[r2SCAN] L12 Zn3Nb: volume = 15 Å³ per atom; vs measured: volume = 15.22 Å³/atom (diffraction)
[r2SCAN] ZnCd2Mg2Se5 in Imm2: volume = 27 Å³ per atom
[r2SCAN] FeNi3 in I4/mmm: volume = 11 Å³ per atom; vs measured: FeNi3 (Pm-3m): volume = 11.14 Å³/atom (diffraction)
[r2SCAN] In3GaP4 in Pmn2_1: volume = 24 Å³ per atom
[r2SCAN] rock-salt InAs: volume = 23 Å³ per atom; vs measured: InAs (F-43m): volume = 27.79 Å³/atom (diffraction)
[GFN1-xTB (tight binding)] B2AsP in Cm: volume = 13 Å³ per atom
[PET-OMat-S (machine-learned potential)] SnGe in C2/m: volume = 30 Å³ per atom
[PBEsol] ZrHf3B4 in Cm: volume = 13 Å³ per atom
[r²SCAN+D3(BJ)] BaNaSF in P4/nmm, +3.6% strain applied along the [001] axis: volume = 22 Å³ per atom
[HSE06] Sc2Sr3O6 in I4/mmm: volume = 15 Å³ per atom
[PET-OMat-S (machine-learned potential)] Pd2Ta in Immm, +1.2% (001) biaxial strain: volume = 16 Å³ per atom; vs measured: unstrained Pd2Ta (Immm): volume = 15.36 Å³/atom (diffraction)
[PBEsol] C54 TiGe2 in Fddd: volume = 15 Å³ per atom; vs measured: volume = 15.97 Å³/atom (diffraction)